PBE predicts that a neutral vacancy on the Br sublattice (V_Br) in a sheet of CdBr₂ (cadmium dibromide) (36-atom supercell) has an EA of 4.51 eV.
r2SCAN predicts that the (100) surface of TaW (Cmmm) (11.1 Å film) has an electron work function of 4.00 eV.
LDA gives a sheet of InGaS2 (R3m) (1 layer) a cleavage energy E_cl of 0.24 J/m2.
PBEsol gives the (100) surface of SiO₂ (silicon(IV) oxide) (#33) (10.2-Å-thick slab) a valence band maximum below the vacuum level of 6.92 eV. In the lab, SiO2 (amorphous) shows an ionisation energy of 9.4 eV.
PBEsol predicts that a neutral In-on-Li antisite in InLiO (P4/mmm) (under -1.5% of biaxial strain in the (001) plane (on the ordered crystal's own axes), 24-atom cell) has a density of states N(E) averaged over approximately E_F ± 0.4 eV of 0.153 states/eV per atom.
HSE06@PBE predicts that BCT-zinc monoxide(100) surface (5.5-Å-thick slab) has a valence band maximum below the vacuum level of 6.96 eV. In the lab, ZnO (P63mc) shows an ionisation energy of 7.4 eV.
revPBE gives the (11-20) surface of Al4P2AsSb (R3m) (10.1 Å film) an EA of 4.27 eV.
LDA predicts that TiVSi₄(001) surface (#13) (5.8-Å-thick slab) has a mean distance to the closest neighbouring atom of 2.420 angstrom, a distance between the top and bottom atomic planes of the slab of 4.722 angstrom and a minimum distance between any two atoms of 2.399 angstrom.
PBEsol predicts that a neutral Au-on-Ag antisite defect (Au_Ag) in Au₃AgIn (#156) (30-atom supercell) (remark: doubtful) has a density of states N(E) averaged over approximately E_F ± 0.4 eV of 0.311 states/eV per atom.
LAK predicts that Sb replacing Sn (Sb_Sn) (site 6 of 6) in ordered Sn₀.₃₇₅Ge₀.₆₂₅ (#6) (Sb doping level: 8.33%) has a density of states N(E) averaged over approximately E_F ± 0.4 eV of 0.159 states/eV per atom.
PBEsol gives Li₂BaMgP₂O₈ (#147) a lattice constant a of 5.042 angstrom, a c-axis length of 7.060 angstrom, a density ρ of 3.905 g/cm3, a mean distance to the closest neighbouring atom of 1.741 angstrom and an average distance from P to its 4 nearest neighbors of 1.553 angstrom.
HSE06@PBE predicts that an ultrathin sheet of Hf₂ZrS₄Te₂ (#12) (2-layer-thick film) has a calculated min. direct gap of 1.770 eV.
PBE+D4 gives an ultrathin sheet of CdSbSe₃ (#12) (1L) an EA of 4.80 eV.
PBEsol gives NaLiCdSiO₄ (#25) an average electron effective mass of 0.28 m_e.
PBE predicts that a (110) thin film of NiAl (nickel monoaluminide) (t ≈ 12 Å, outermost Al atoms replaced with Pt) has a density of states N(E) averaged over approximately E_F ± 0.2 eV of 0.613 states/eV per atom.
PET-MAD-S 1.6+D3(BJ) (machine-learned potential) predicts that CsRbTiF₆ (#156) has a ΔE_f of -3.59 eV/atom.
HSE06 gives a (101̄0) thin film of Sc₂AlN₃ (roughly 8 Å in thickness, a {211} face of the cubic parent, outermost scandium substituted with lutetium) a calculated bandgap energy of 1.22 eV.
SevenNet-0 (machine-learned potential) gives MgZrTiO5 (Amm2) a ΔE_f of -3.09 eV/atom.
rev-vdW-DF2 predicts that 1T-titanium(IV) selenide (#164) has a mean atomic volume of 21.5 A^3/atom. In the lab, it shows a volume of 21.80 Å³/atom (diffraction).
PBEsol gives Al₃P₂As(100) surface (#44) (3.9-Å-thick slab) a mean distance to the closest neighbouring atom of 2.319 angstrom, a distance between the top and bottom atomic planes of the slab of 2.634 angstrom and a minimum distance between any two atoms of 2.296 angstrom.
PBEsol predicts that GaAl₂As₃ (#156) has a ΔE_f of -0.39 eV/atom.
PBE predicts that Bi₃SbSe₂Te₄(010) surface (#8) (8.6-Å-thick slab) has a valence band maximum below the vacuum level of 4.42 eV.
MACE-MPA-0 (machine-learned potential) gives the (100) surface of TiNiGe2 (Pmn21) (3.9 Å film) a specific surface energy of 1.07 J/m2.
HSE06@PBE gives an ultrathin sheet of HfSSe (#156) (4-layer-thick film) a calculated bandgap energy of 1.37 eV.